hexagonal iridium germanide (IrGe) in P6₃/mmc
functional: LDA
average volume per atom: 15.7 A^3/atom
expt.: IrGe (Pnma): volume 15.37 Å³/atom (diffraction)

monoclinic InAl₂GaSb₃As in Pm, -1% biaxial strain in the (001) plane
functional: HSE06
computed band gap: 0.18 eV

trigonal SrRhO₆Br in P312
functional: MS2
remark: doubtful
electron effective mass m*: 1.75 m_e

trigonal tin lead silicide (Sn₇Pb₇Si₂) in P3m1
functional: r2SCAN
computed band gap: 0.00 eV

monoclinic vanadium tantalum carbide (V₂TaC₂) in C2/c, on the lattice of Zr2TaC2
functional: BEEF-vdW
magnetization M: 0.17 μB/atom

Ca5Ir3S12 in P-62m, -0.8% uniaxial strain along [1-100]
functional: optB88-vdW
DOS within ~0.4 eV of EF: 0.671 states/eV per atom

In3Ga4P6As in R3m, +2% biaxial strain in the (0001) plane
functional: r2SCAN
directional harmonic mean hole mass ⟨1/mh*⟩⁻¹: 0.365 m_e
ΔE vs. the undeformed cell: 9.699 meV per atom
average in-plane stress (tensile positive): 3.204 GPa

AgNCO in R3m
functional: PET-MAD-S 1.6 (machine-learned potential)
lowest zone-centre optic mode frequency (negative when imaginary): 69.70 cm^-1

MnNi2 in Immm
functional: PBEsol+SOC
remark: not the ground state
DOS within ~0.2 eV of EF: 1.668 states/eV per atom
maximum site-projected spin moment: 1.825 μ_B
maximum on-site orbital magnetic moment (absolute value): 0.015 μ_B

C6H6S6 in P21/c, at 1.5 GPa
functional: HSE06+D3
computed lowest direct bandgap: 3.425 eV

tetragonal LaMnAl₆ intermetallic in P4/mmm, no spin
functional: r2SCAN
lattice parameter a: 4.244 Å
unit-cell edge length c: 8.425 Å
D_calc: 3.894 g/cm3
mean nearest-neighbour distance: 2.590 Å

monoclinic C₃H₉ClGe in P2₁/m, at 4 GPa
functional: HSE06+D3
lattice parameter a: 5.646 Å
b lattice parameter: 7.127 Å
unit-cell edge length c: 6.048 Å
D_calc: 2.091 g/cm3
mean nearest-neighbour distance: 1.225 Å
⟨dNN⟩ (Ge site, 3-fold coordination): 1.919 Å

Zr₂AlC MAX phase in P6₃/mmc
functional: HSE06
average volume per atom: 17.2 A^3/atom

trigonal RaAs₂O₆ in P3̄1m, +0.8% uniaxial strain along [1-100]
functional: PBEsol
electron effective mass m*: 0.40 m_e

cubic platinum germanide (Pt₇Ge) in Fm3̄m
functional: PBEsol
Poisson's ratio (Voigt–Reuss–Hill average): 0.398
longitudinal sound speed in the polycrystalline material: 4.117 km s⁻¹
isotropic aggregate VS: 1.694 km s⁻¹
Debye temperature from elastic constants: 231.2 K

monoclinic Sc₄AlSiNO₈ in P2₁/c
functional: r2SCANh
computed band gap: 5.07 eV

LaNiSn in P63/mmc
functional: rMS-RPBEl
DOS within ~0.2 eV of EF: 1.255 states/eV per atom

CoCu7 in Fm-3m
functional: rVV10
remark: not the ground state
formation energy from the elements: 0.08 eV/atom

MgZnTe2O8 in P2, on the lattice of MgZnW2O8
functional: PBEsol
remark: doubtful
computed band gap: 1.20 eV

tetragonal FePd₃Ni₄ intermetallic in I4/mmm
functional: optB88-vdW
DOS within ~0.2 eV of EF: 0.985 states/eV per atom
spin polarization around the Fermi energy: -59.95 %
maximum site-projected spin moment: 2.929 μ_B

SbSeCl in P21/m
functional: rVV10
lattice parameter a: 6.050 Å
b lattice parameter: 4.072 Å
unit-cell edge length c: 7.050 Å
D_calc: 4.516 g/cm3
mean nearest-neighbour distance: 2.815 Å

hexagonal scandium cobalt gallium germanide (Sc₃CoGa₃Ge₂) in P6̄2m, +0.75% uniaxial strain along [1-100]
functional: r2SCAN
lattice parameter a: 6.665 Å
unit-cell edge length c: 3.931 Å
D_calc: 6.048 g/cm3
mean nearest-neighbour distance: 2.572 Å
minimum first-shell distance around Sc: 2.637 Å
maximum first-shell Sc–neighbour separation r_max: 3.152 Å

cubic IrSn₂ intermetallic in Fm3̄m, -0.8% biaxial strain in the (001) plane
functional: PBEsol
average volume per atom: 21.1 A^3/atom
expt.: unstrained IrSn2 (Fm-3m): volume 21.22 Å³/atom (diffraction)

L12 VPt₃, at 6 GPa
functional: PBEsol
magnetization M: 0.31 μB/atom
expt.: VPt3 (Cu3Au type, Pm-3m) at ambient pressure: saturation moment per atom 0.0253 μB (atomically ordered)

tetragonal Mg₄ScAg₅ intermetallic in P4/mmm
functional: PET-OMat-S (machine-learned potential)
formation energy from the elements: -0.26 eV/atom

B2 RuGa in Pm-3m, +1.5% biaxial strain in the (001) plane
functional: PET-OMAD-S (machine-learned potential)
remark: without LO-TO splitting
highest-frequency Γ mode without LO–TO splitting: 216 cm^-1

monoclinic calcium selenite in P2₁/c, +1.5% biaxial strain in the (010) plane
functional: r2SCAN
average volume per atom: 14.6 A^3/atom

Ga3Al2P4Sb in R3m
functional: HSE06
computed lowest direct bandgap: 0.792 eV
50th-percentile optical transition energy: 5.153 eV

triclinic C₉H₁₁ClN₂O in P1̄, at 2 GPa
functional: rVV10
average volume per atom: 8.9 A^3/atom
expt.: C9H11ClN2O (P-1) at ambient pressure: volume 10.41 Å³/atom (293 K, diffraction)

paraelectric barium monoaluminate, -1.2% uniaxial strain along [0001]
functional: r2SCAN
ΔE vs. the undeformed cell: 1.502 meV per atom
axial stress under uniaxial loading (tensile positive): -2.472 GPa

RhSnS in P21/c
functional: PBEsol
photon energy at which the absorption coefficient reaches 10 μm⁻¹: 0.914 eV
R at 589 nm: 50.46 %
n(589 nm): 4.620
imaginary part of the refractive index at 589 nm: 2.391
n(193 nm): 1.448
imaginary part of the refractive index at 193 nm: 1.971

dehydroxylated pyrophyllite (Al₂Si₄O₁₁) in P1̄
functional: HSE06+BSE
binding energy of the first direct exciton: 1.286 eV
lowest optically allowed excitonic transition energy: 4.867 eV
index of refraction n at a wavelength of 589 nm accounting for electron-hole attraction: 1.563